Simulation summary

Within PBE, GaAl3B2P6 (Cm) (-3% biaxial strain in the (100) plane) is found to have a calculated electronic band gap of 0.6 eV. Within r2SCAN+rVV10, ScInN2 (Cm) (sheared by +1.2% between the [001] and [010] axes) is found to have a calculated electronic band gap of 1.8 eV. Sr2LaNbO6 (Pmm2) (-1.5% biaxial strain in the (001) plane) was studied in PBE0@PBE, where its calculated electronic band gap equals 4.7 eV. Within PBEsol, niobium monophosphide (I4_1md) (-3% [110] uniaxial strain) is found to have a calculated electronic band gap of 0.0 eV. In experiments on unstrained NbP (I41md), the band gap is 0 eV (a metal, no gap). ZrMn6Sn6 (P6/mmm) was studied in PBEsol, where its calculated electronic band gap equals 0.0 eV. Within GFN1-xTB (tight binding), beta-trisilicon tetranitride (biaxially strained by -1.2% in the (0001) plane) is found to have a calculated electronic band gap of 5.2 eV. When unstrained Si3N4 (amorphous) is measured, the band gap is 5.0 eV (298 K). Within HSE06@PBE, W2Mo2S7Se (Pm) (biaxially strained by -1.6% in the (001) plane) is found to have a calculated electronic band gap of 1.5 eV. HfAuGa (P-6m2) was studied in PBEsol, where its calculated electronic band gap equals 0.0 eV. tetragonal germanium oxide (starting from orthorhombic Pnnm) was studied in HSE06@PBE, where its calculated electronic band gap equals 3.2 eV. As measured, it has a band gap of 4.68 eV (rutile). Within LDA+SOC, cubic zirconium oxide is found to have a calculated electronic band gap of 3.2 eV. As measured, it has a band gap of 5.8 eV (cubic fluorite, indirect). Within HSE06@PBE, SnCdO2 (P21/m) is found to have a calculated electronic band gap of 1.1 eV. Within HSE06@PBE, AlB3N3P (P3m1) is found to have a calculated electronic band gap of 1.2 eV. Within PBEsol, HfSiC2 (P6_3mc) (biaxially strained by -2.25% in the (0001) plane) is found to have a calculated electronic band gap of 0.6 eV. In4AlP5 (R3m) (+2.4% (10-10) biaxial strain, out-of-plane dimension fixed) was studied in PBE, where its calculated electronic band gap equals 0.4 eV. When Al0.2In0.8P (P63mc) is measured, the band gap is 1.8 eV (nanostructure, 300 K, broad cathodoluminescence peak assigned to the shell). WTiO4 (I-4m2) (sheared by +2.4% between the [100] and [001] axes) was studied in LDA, where its calculated electronic band gap equals 0.0 eV. Within rSCAN, MgCdSe2 (I-42d) is found to have a calculated electronic band gap of 2.1 eV. SnO2 (P3221) was studied in LDA, where its calculated electronic band gap equals 1.7 eV. Experiment gives SnO2 (phase not stated) a band gap of 3.5 eV (before swift heavy ion irradiation). Within HSE06@PBE, Cd2Zn6S6TeSe (Pm) (biaxially strained by +1% in the (100) plane) is found to have a calculated electronic band gap of 1.5 eV. Rb2K3Cl5 (C2/m) was studied in HSE06, where its calculated electronic band gap equals 6.4 eV. ZnCdSn2O6 (R3) was studied in HSE06, where its calculated electronic band gap equals 3.0 eV. M-type lutetium orthotantalate (C2/c) was studied in HSE06@PBE, where its calculated electronic band gap equals 6.0 eV. Y2Al3BN6 (P3m1) (at the lattice parameters of Sc2Al3BN6) was studied in HSE06, where its calculated electronic band gap equals 2.2 eV. Within HSE06@PBE, AgNO3 (R-3c) is found to have a calculated electronic band gap of 3.4 eV. GaAlBN3 (C222_1) was studied in HSE06@PBE, where its calculated electronic band gap equals 4.2 eV.